KMgBi [P4/nmm] was studied in PBE, where its magnetization M equals 0.00 Bohr magnetons per atom.
Within r2SCAN, B20 CrGe (nonmagnetic calculation) is found to have a bulk modulus of 188 GPa.
Tl2Hg3S4 [R3m] was studied in PBEsol, where its D_calc equals 7.92 g/cm³.
LuNi2 [Imma] was studied in r2SCAN, where its shear modulus of elasticity equals 36 GPa and its Young's modulus E equals 98 GPa.
cobalt pentlandite (Co9S8) was studied in r2SCAN, where its transport spin polarization for the optimal current direction equals 0.0 %, its maximum altermagnetic spin splitting equals 0.00 eV and its mean altermagnetic band splitting equals 0.000 eV.
MnV4O5 [C2/m] was studied in r2SCAN, where its mean atomic volume equals 9.9 A^3/atom.
BaFe2O2Se2 [C2/m] was studied in r2SCAN, where its D_calc equals 4.62 g/cm³, its formation energy with respect to competing phases equals 77 meV per atom and its E_coh per atom equals 4.68 eV/atom.
Measurements on La2S3 (Pnma) find a formation enthalpy of -1287 kJ/mol (orthorhombic). α-La2S3 was studied in r²SCAN+rVV10, where its formation enthalpy equals -2.54 eV/atom.
Within r2SCAN, CaCd2Al2 [I4/mmm] is found to have a formation enthalpy of -0.21 eV/atom.
Tl2Hf(BO3)2 [R-3m] was studied in r2SCAN, where its formation enthalpy equals -2.48 eV/atom.
Within r²SCAN+rVV10, RbEuBi [P4/nmm] is found to have a mean atomic volume of 44.8 A^3/atom.
Within r²SCAN+rVV10, Cs2AgYCl6 [Fm-3m] is found to have a D_calc of 3.74 g/cm³, a formation energy with respect to competing phases of -17 meV per atom and an E_coh per atom of 3.93 eV/atom.
Within HSEsol, Cs2AgBi [P63/mmc] is found to have a magnetization M of 0.00 Bohr magnetons per atom.
Within r2SCAN, La2ZnSi2 [P63/mmc] is found to have a D_calc of 5.16 g/cm³, a formation energy with respect to competing phases of 91 meV per atom, an E_coh per atom of 4.40 eV/atom and a density of states at the Fermi energy of 0.42 per eV per atom.
UPt2B [P6222] was studied in PBE, where its D_calc equals 15.75 g/cm³, its formation energy with respect to competing phases equals 152 meV per atom, its E_coh per atom equals 6.42 eV/atom and its density of states at the Fermi energy equals 1.58 per eV per atom.
Within r2SCAN, SrEuZr2O6 [Cmmm] (remark: the crystal is unstable) is found to have an energy liberated by reaction with solid H2O of 0.21 eV per molecule.
ferruccite (NaBF4) [Cmcm] was studied in r²SCAN, Reuss's bound at 300 K, where its r2SCAN Reuss-averaged bulk modulus at 300 K equals 22 GPa.
Within the Bethe-Salpeter equation (on r²SCAN's bands), Rb2LiAlF6 [Fm-3m] is found to have an Eb^BSE (lowest singlet exciton) of 1.583 eV, an energy offset ΔE of the lowest optically bright exciton from the lowest singlet state of 296 meV, a total oscillator strength of the lowest bright exciton of 16.90 per nm³, an oscillator strength of the first bright exciton along its strongest polarization direction of 16.9 per nm³ and an exciton singlet–triplet splitting of 272.2 meV.
RhVO4 [Cmm2] was studied in r2SCAN, where its mean atomic volume equals 10.1 A^3/atom.
Experimentally, LaCoO3 (perovskite, pseudocubic) has a saturation moment per atom of 0.7 μB (10 K, per Co, at 25 kOe in plane; epitaxial film, tensile-strained on SrTiO3/Si(100), SQUID magnetometry). Within r²SCAN+U, LaCoO3 [Cm] is found to have a highest magnetic moment on any atom of 2.77 Bohr magnetons, a Js of 0.00 T and an energy change from FM to the most stable non-FM ordering of -33 meV per magnetic atom.
As measured, OsGe2 (C2/m) has a density of 11.1 g/cm³ (monoclinic, pycnometric). Within r2SCAN, OsGe2 [C2/m] is found to have a D_calc of 11.83 g/cm³, an E_coh per atom of 5.35 eV/atom and a density of states at the Fermi energy of 0.089 per eV per atom.
Sc4In3Pb [Im-3m] was studied in r2SCAN, where its formation enthalpy equals -0.44 eV/atom.
LiLuO2 [I41/amd] (compare: structure) was studied in PBE against the same structure, where its E_PBE − E_PBE(lower structure in the trial's report) equals 7 meV per atom.
BaAl2Sb2O7 [R32] was studied in r2SCAN, where its shear modulus of elasticity equals 25 GPa and its Young's modulus E equals 65 GPa.
In the lab, FeO2H (goethite (α), Pnma) shows a density of 4.28 g/cm³. FeO2H [R-3m] was studied in r2SCAN, where its D_calc equals 4.16 g/cm³ and its E_coh per atom equals 4.53 eV/atom.
Within r2SCAN, Mn6P2Se3 [R3m] is found to have a magnetization M of 0.00 Bohr magnetons per atom.
K5Na3O4 [I-42m] was studied in HSE06, where its calculated electronic band gap equals 3.23 eV.
Within G0W0 with the Bethe-Salpeter equation (from r²SCAN), KAlSi2S6 [P1] is found to have a lowest zero-momentum exciton energy EX (G0W0/BSE) of 4.62 eV and a calculated electron–hole binding energy counted in the optical gap E_opt of 0.47 eV.
RhPtBi3Sb [C2/m] (nonmagnetic calculation) was studied in r2SCAN, where its calculated electronic band gap equals 0.00 eV.
Experiment gives CsCuCl3 (perovskite) an optical gap of 2.2 eV (film, direct, UV-Vis Tauc plot). Within r²SCAN+rVV10, CsCuCl3 [I4/mmm] is found to have a calculated electronic band gap of 0.00 eV.
Within r²SCAN+rVV10, Rb2PtS2 [Immm] is found to have a D_calc of 5.54 g/cm³, a formation energy with respect to competing phases of -117 meV per atom and an E_coh per atom of 3.89 eV/atom.
When BaMgGe (P4/nmm) is measured, the volume is 28.42 Å³/atom (diffraction). Within r2SCAN, BaMgGe [P-6m2] is found to have a mean atomic volume of 31.2 A^3/atom.